Formula & Symmetry & Case & experiment & Method & Remark & Formation enthalpy [eV per atom] \\
\hline
VCr2Pd & Ama2 & - & - & PBEsol & - & 0.1 \\
Ta2NiSi2 & C2/m & - & - & MACE-MPA-0 (machine-learned potential) & - & -0.6 \\
Nb$_{4}$SiBi$_{2}$ & I4/mcm, No. 140 & - & - & PET-OMat-S (machine-learned potential) & - & -0.2 \\
Tl$_{4}$CdHgSe$_{4}$ & P2/m, No. 10 & - & - & PBEsol+D3 & doubtful: it includes the strain energy of another functional's geometry & -0.2 \\
Cu$_{2}$MoCl$_{6}$ & R-3, No. 148 & two-dimensional crystal, 1 layer thick & - & MS-B86bl & doubtful: it includes the strain energy of another functional's geometry & -0.6 \\
Ag$_{8}$AlGa$_{5}$ & Pm, No. 6 & - & - & r2SCAN & - & 0.0 \\
AuAgS$_{4}$ & P2/c, No. 13 & - & - & PBEsol & doubtful: it relaxed to a cell whose proportions differ from the given one's by over 8% & -0.1 \\
Au6In2Sn & C2/m & - & - & HSE06 & doubtful: it includes the strain energy of another functional's geometry & -0.1 \\
HfZr2Co & Cmc21 & - & - & PBEsol & - & -0.2 \\
TaHf$_{2}$S$_{4}$Te$_{2}$ & Cm, No. 8 & - & - & r²SCAN+D3(BJ) & - & -1.2 \\
η-carbide-type Ti$_{4}$Cu$_{2}$O & - & - & - & r2SCAN & - & -1.0 \\
B2 HfRu & Pm-3m & - & formation enthalpy = -183.6 kJ/mol (calorimetry) & r2SCAN & - & -0.9 \\